DFT results

Q: What does GGA-PBEsol give for tetragonal ordered BeS0.5Se0.5 in I-42d, No. 122 (ε_biax = -1% in the (100) plane)?
A: The mh* (harmonic average over directions) is 0.424 m_e, the E_strained − E_unstrained is 1.746 meV atom⁻¹ and the ⟨σ∥⟩ (tension positive) is -1.622 GPa.

Q: What does r²SCAN give for monoclinic Mg3Zn4Te7 in Cm, No. 8?
A: The mh* (harmonic average over directions) is 0.323 m_e, the arithmetic mean of the Voigt and Reuss shear moduli is 18.82 GPa, the VRH-averaged elastic modulus E is 49.39 GPa, the ν (Hill average) is 0.312 and the polycrystalline P-wave velocity is 3.815 km/s.

Q: What does rSCAN give for CsCl-type SrS (P = 4.5 GPa)?
A: The mh* (harmonic average over directions) is 0.417 m_e.

Q: What does mTASK give for tetragonal RbMg4Sb3 in P4/mmm, No. 123 (-1% uniaxial strain parallel to [001])?
A: The mh* (harmonic average over directions) is 0.584 m_e.

Q: What does rVV10 give for rhombohedral Al3N2As in R32, No. 155?
A: The mh* (harmonic average over directions) is 1.057 m_e, the arithmetic mean of the Voigt and Reuss shear moduli is 15.36 GPa, the VRH-averaged elastic modulus E is 40.78 GPa, the elastic tensor component C11 is 171.1 GPa and the elastic tensor component C12 is 63.02 GPa.

Task: estimate the r²SCAN result for delafossite AgAlO2 in R-3m, No. 166 (+0.75% uniaxial strain parallel to [11-20]) (remark: doubtful).
Answer: mh* (harmonic average over directions) 1.164 m_e

Q: What does AM05 give for rhombohedral MgGeO3 in R32, No. 155 (remark: doubtful)?
A: The mh* (harmonic average over directions) is 2.552 m_e.

Task: estimate the HSE result for a sheet of Ge2Bi2S5 (remark: doubtful).
Answer: mh* (harmonic average over directions) 2.595 m_e

Q: What does TASK give for vacancy-ordered double perovskite Rb2SeBr6 in Fm-3m (-1.2% uniaxial strain along [111])?
A: The mh* (harmonic average over directions) is 2.180 m_e.

Q: What does PBEsol+D3(BJ) give for tetragonal MgLi2PbS4 in I-42m, No. 121?
A: The mh* (harmonic average over directions) is 0.578 m_e, the arithmetic mean of the Voigt and Reuss shear moduli is 13.60 GPa, the VRH-averaged elastic modulus E is 36.76 GPa, the elastic tensor component C11 is 55.42 GPa and the elastic tensor component C12 is 42.41 GPa.

Task: estimate the GGA-PBEsol result for beta-FeSi2 (ε_biax = -3% in the (100) plane).
Answer: mh* (harmonic average over directions) 0.865 m_e, E_strained − E_unstrained 35.22 meV atom⁻¹ and ⟨σ∥⟩ (tension positive) -16.24 GPa
In experiments on unstrained FeSi2 (Cmce), the hole mass is 0.9 m_e (multi-band fit to Udono's measured conductivity).

Task: estimate the rVV10 result for monoclinic C14H18Au2Cl4N2 in C2/m, No. 12 (ε_biax = +0.75% in the (001) plane).
Answer: mh* (harmonic average over directions) 1.338 m_e, E_strained − E_unstrained 0.122 meV atom⁻¹ and ⟨σ∥⟩ (tension positive) 0.232 GPa

Q: What does GGA-PBEsol give for tetragonal In2CS in I-42d, No. 122?
A: The mh* (harmonic average over directions) is 0.169 m_e and the median energy of optical excitations is 4.381 eV.

Task: estimate the GGA-PBEsol result for tetragonal Ti2Pt2InSb in I-42d, No. 122 (ε_biax = +2.4% in the (001) plane).
Answer: mh* (harmonic average over directions) 0.763 m_e, E_strained − E_unstrained 13.12 meV atom⁻¹ and ⟨σ∥⟩ (tension positive) 4.549 GPa

Task: estimate the r²SCAN result for Sr2SbI in R-3m.
Answer: mh* (harmonic average over directions) 0.585 m_e, arithmetic mean of the Voigt and Reuss shear moduli 14.57 GPa, VRH-averaged elastic modulus E 36.35 GPa, elastic tensor component C11 48.75 GPa and elastic tensor component C12 15.17 GPa

Task: estimate the rev-vdW-DF2 result for tetragonal ordered Mo0.5W0.5O3 in P4mm, No. 99 (-2.4% uniaxial strain parallel to [110]) (remark: doubtful: the gap is so narrow that the bands may be inverted).
Answer: mh* (harmonic average over directions) 1.782 m_e

Task: estimate the GFN1-xTB (tight binding) result for monoclinic WMoSSe3 in Pm, No. 6 (-0.8% uniaxial strain parallel to [010]) (remark: doubtful: it relaxed to a cell whose proportions differ from the given one's by over 8%).
Answer: mh* (harmonic average over directions) 1.109 m_e, E_strained − E_unstrained 0.589 meV atom⁻¹ and applied uniaxial stress (σ > 0 for tension) -1.270 GPa

Q: What does rev-vdW-DF2 give for monoclinic PdPtGe2S6 in Cm, No. 8?
A: The mh* (harmonic average over directions) is 1.435 m_e.

Q: What does rSCAN give for CdHg3S4 in P-43m (remark: doubtful: the gap is so narrow that the bands may be inverted)?
A: The mh* (harmonic average over directions) is 0.106 m_e.

Task: estimate the DFT-LDA result for NaLiHfF6 in P312 (remark: doubtful).
Answer: mh* (harmonic average over directions) 2.101 m_e

Task: estimate the vdW-DF-C09 result for rhombohedral BiAlO3 in R3c.
Answer: mh* (harmonic average over directions) 1.664 m_e

Q: What does GGA-PBEsol give for trigonal SrSbAsO6 in P-31m, No. 162 (remark: doubtful: two programs disagree under PBEsol)?
A: The mh* (harmonic average over directions) is 3.990 m_e.

Q: What does GGA-PBEsol give for rhombohedral K3RbMgP2 in R3m, No. 160?
A: The mh* (harmonic average over directions) is 2.295 m_e.

Task: estimate the r²SCAN+D3(BJ) result for Lu2CCl2 in P-3m1 (on the lattice of Sc2CCl2).
Answer: mh* (harmonic average over directions) 0.956 m_e, arithmetic mean of the Voigt and Reuss shear moduli 44.81 GPa, VRH-averaged elastic modulus E 114.1 GPa, elastic tensor component C11 220.0 GPa and elastic tensor component C12 66.83 GPa

Task: estimate the LDA+U result for perovskite TlMnF3 (remark: doubtful).
Answer: mh* (harmonic average over directions) 3.218 m_e

Q: What does GGA-PBEsol give for rhombohedral BaPb2Ta2O8 in R3m, No. 160?
A: The mh* (harmonic average over directions) is 1.124 m_e.

Q: What does GGA-PBEsol give for Mg2BiPO6 in Cmcm (remark: doubtful)?
A: The mh* (harmonic average over directions) is 1.177 m_e.

Q: What does GGA-PBEsol give for orthorhombic CaInNO in Pca21, No. 29 (remark: doubtful)?
A: The mh* (harmonic average over directions) is 2.283 m_e.

Task: estimate the r²SCAN result for rhombohedral Mg2PbHg4Se7 in R3m, No. 160 (remark: doubtful: the gap is so narrow that the bands may be inverted).
Answer: mh* (harmonic average over directions) 0.124 m_e

Q: What does vdW-DF-cx give for monoclinic ordered Ta1.5Nb0.5O5 in Cm, No. 8 ((001) biaxial strain, ε∥ = +1.6%, ε⊥ = 0) (remark: doubtful)?
A: The mh* (harmonic average over directions) is 2.229 m_e.

Q: What does r²SCAN+D4 give for 15R-SiC (applied [11-20]–[1-100] shear of +0.75%)?
A: The mh* (harmonic average over directions) is 0.595 m_e.
When unstrained SiC (phase not stated) is measured, the hole mass is 1 m_e.

Q: What does r²SCAN give for monoclinic Ca3V2O8 in C2, No. 5 (using the Sr3V2O8 cell parameters) (remark: doubtful)?
A: The mh* (harmonic average over directions) is 4.600 m_e.